First-principles data

Sc4Zr3O12 (P-1) by HSE -> maximum directional lattice thermal conductivity κ_lat at T = 300 K (BTE with HSE06 force constants) 3.98 W/(m K)
SrSbBr (C2/m), temperature: 300 by Boltzmann equation in r2SCAN+rVV10 (remark: without scattering by electrons; metallic, and in good metals electrons carry most of the heat; the lattice part leaves out scattering by electrons, so may be too high) -> mean κ_lat at T = 300 K obtained by solving the phonon Boltzmann equation with r2SCAN force constants 2.37 W/(m K), minimum over directions of the lattice thermal conductivity (LTC) at 300 K using r²SCAN with a dispersion correction 1.41 W/(m K), ratio of the largest to the smallest principal lattice thermal conductivity at 300 K in r2SCAN with van der Waals interactions 2.25
AgCd₂InS₄ (Pmn2₁) by r2SCAN+rVV10 -> shear modulus μ 15 GPa, modulus of elasticity in tension 41 GPa
Mg₄TeSe₂S (I4̄2m), temperature: 300, mass of: Mg, mass: 65.4 by Boltzmann equation in r2SCAN, with Mg's mass set to 65.4 -> directionally averaged κL at 300 K from the r2SCAN phonon BTE with one element's mass altered 8.82 W/(m K), r2SCAN Boltzmann-transport lattice thermal conductivity κl along the best-conducting direction at 300 K after mass substitution on one element 8.89 W/(m K), minimum over directions of the lattice thermal conductivity κl at 300 K from r2SCAN Boltzmann transport with mass substitution on one element 8.66 W/(m K), ratio of maximum to minimum directional lattice thermal conductivity at 300 K from the Boltzmann transport equation with r2SCAN and an altered atomic mass for one element 1.03, direction-averaged κL at 300 K without isotope scattering (r2SCAN phonon BTE, modified atomic mass for one element) 9.22 W/(m K), average frequency-normalised phonon broadening at 300 K from Boltzmann transport in r2SCAN with a modified mass for one element 0.95 %
CaMn2F10 (C2) by HSE -> calculated minimum vertical gap between the valence and conduction bands 4.08 eV, density 2.91 g/cm^3, energy above the lowest-energy combination of other phases 38 meV atom⁻¹
CuPt-ordered GaAlAs₂ by Boltzmann equation in r2SCAN -> proportion of κL due to wave-like phonon tunnelling at 300 K (Boltzmann equation, r2SCAN) 0.15 %, κL,max/κL,min at 300 K (r2SCAN, BTE) 1.18, worst-direction phonon thermal conductivity kph at 300 K (Boltzmann transport, r2SCAN) 39.27 W/(m K), average relative linewidth ⟨Γ/ω⟩ at 300 K from the r2SCAN phonon Boltzmann equation 0.31 %, mean κ_lat at T = 300 K obtained by solving the phonon Boltzmann equation with r2SCAN force constants 43.98 W/(m K), direction-averaged κL (r2SCAN, 300 K, 20 nm grains) 6.78 W/(m K) [expt.: Al0.5Ga0.5As (alloy, F-43m): thermal conductivity 11 W/(m K) (alloy)]
Ca₄Y₂Al₇Cr₂SiO₂₄ (P1) by r2SCAN+U with the gap of HSE06, with independent particles -> k (film, λ = 365 nm) 0.36, 365 nm refractive index (RI) of the film 1.89
Zr₅Se₈ (Cm) by r2SCAN+rVV10, with independent particles -> k (film, λ = 193 nm) 1.97, 193 nm refractive index (RI) of the film 1.88
NaCl-type mercury polonide, (311) facet by r²SCAN -> surface formation energy 0.18 J/m^2
CdSnF₆ (R3̄) by Boltzmann equation in the hybrid HSE06 (remark: relaxed again to an a axis 8% longer than its try's) -> relative coherence contribution to the lattice thermal conductivity at 300 K (HSE06) 27.74 %, max-to-min anisotropy ratio of the phonon thermal conductivity at 300 K from HSE06 BTE calculations 1.23, κL along the lowest-κ direction at 300 K (HSE06, BTE) 1.12 W/(m K), average frequency-normalised phonon broadening at 300 K at the HSE06 level 7.6 %, orientationally averaged κph at T = 300 K from the BTE with HSE06 force constants 1.20 W/(m K)
Ga₄SnS₈ (R3m) by HSEsol -> total (electronic + ionic) dielectric constant 14.5
D022 titanium trialuminide by r²SCAN -> formation energy from the elements -0.43 eV per atom [expt.: formation enthalpy -146.4 kJ/mol, or -0.3793 eV/atom (DO22, 298 K)]
Zr₈C₂N₃ (C2/m) by r²SCAN -> shear modulus μ 96 GPa, modulus of elasticity in tension 244 GPa
Ca₃SnSe₄ (P4/mmm) by r²SCAN -> magnetic moment per atom 0.00 μB/atom
Ho₅NiPb₃ (P6₃/mcm) by GGA-PBEsol -> formation energy from the elements -0.56 eV per atom
SrBiO₂Cl (Cmcm) by HSE -> calculated band-gap energy 4.51 eV [expt.: band gap 3.5 eV (powder)]
Mg₂GeS₄ (Pnma), (121) facet by r2SCAN+rVV10 -> surface formation energy 0.66 J/m^2
NbV2O7 (Pa-3) by r2SCAN, for the best-conducting or the mean polarisation (remark: above a zero of ε1 at 1.17 eV that is too damped to count) -> lowest plasmon energy for the most conductive or the average polarisation 9.63 eV
stannite-type Cu₂CdSiTe₄ by r2SCAN's harmonic phonons, and in part a learned potential's expansion of a structure that it relaxed and DFT didn't -> ΔEg(ZPR) with r²SCAN phonons -30 meV, vibrational correction to the static bandgap at 300 K from r2SCAN lattice dynamics -66 meV, band gap temperature coefficient near 300 K (r2SCAN phonons) -0.172 meV/K
MgP₂ (I4₁22) by AMSET without the carriers' screening of phonons (r2SCAN's bands fitted to HSE06's, with spin-orbit coupling) -> μe (AMSET, 600 K) 97 cm²/(V s), AMSET power factor at 600 K and optimal electron doping 18.0 μW/(cm K²), AMSET-predicted Seebeck coefficient α at 600 K for 10¹⁹ cm⁻³ electron doping -252 μV K⁻¹, peak dimensionless figure of merit for electron carriers at 600 K with an assumed phonon thermal conductivity κph 0.41, electron mobility μe at 600 K along the second-highest-mobility axis (AMSET) 72 cm²/(V s), polar optical phonon scattering rate of electrons in the pure crystal at 600 K 63.4 per ps
InGeBi (Pnma) by r2SCAN+rVV10 -> intermediate principal plasma energy normalized to the largest 0.83, total solar absorptance of a smooth, flat surface 18 %, visible light transmission (VLT) at 200 nm film thickness 0.00 %, localized surface plasmon resonance quality factor −ε1/ε2 at 555 nm 1.28, reflectivity at 555 nm 81 %, polarization-dependent reflectance difference (555 nm) 2 points
Sc₄Ir₂In₅ (P2/m) by r²SCAN -> formation energy from the elements -0.68 eV per atom
Sr3IrN3 (P63/m) by r²SCAN -> formation energy from the elements -0.66 eV per atom
Pr₁₂Ni₆Zn (Im3̄), (100) facet, without spin polarization by r²SCAN -> electron work function 2.93 eV
chalcopyrite ZnSnAs2 (I-42d) by HSE06+D3 -> formation energy from the elements -0.22 eV per atom [expt.: formation enthalpy -58.6 kJ/mol]
cadmium hafnate (R3̄), temperature: 300 by Boltzmann equation in the hybrid HSE06 -> orientationally averaged κph at T = 300 K from the BTE with HSE06 force constants 6.10 W/(m K), κL along the lowest-κ direction at 300 K (HSE06, BTE) 5.03 W/(m K), max-to-min anisotropy ratio of the phonon thermal conductivity at 300 K from HSE06 BTE calculations 1.32, HSE06 mean relative line width of the phonon modes at 300 K from the Peierls-Boltzmann equation 2.41 %, ratio of coherences' conductivity κC to total lattice thermal conductivity at 300 K (Boltzmann equation, HSE06) 4.62 %
MgInF₅ (C2/c) by r²SCAN -> shear modulus μ 42 GPa, modulus of elasticity in tension 109 GPa
SrCu₃Sn₄O₁₂ (Im3̄), element: Cu by PBEsol+U+V -> average linear-response Hubbard U 9.12 eV, metal–ligand Hubbard ⟨V⟩ (LR) 1.12 eV, d-state share of the valence band edge calculated with PBEsol+U+V 8 %
vanadium dioxide(B) by r2SCAN, Reuss's bound at 300 K -> r2SCAN Reuss-averaged bulk modulus at 300 K 163.3 GPa [expt.: VO2 (C2/m): bulk modulus 129.1 GPa (nanostructure, X-ray diffraction in a diamond anvil cell)]
HgSb₂ (P3̄m1) by r2SCAN+D4 -> volume per atom 37.3 Å³/atom
Al₅Te₄Se₄ (F4̄3m), (100) facet by r²SCAN -> electron work function 5.82 eV
MgV3O7 (Pnma) by r2SCAN+U (remark: the magnetic order is undecided) -> maximum local magnetic moment 0.72 Bohr magnetons, saturation magnetisation μ_0M_s 0.00 T, magnetic energy difference ΔE = E_other − EFM (lowest-energy other order) 0.0 meV per magnetic atom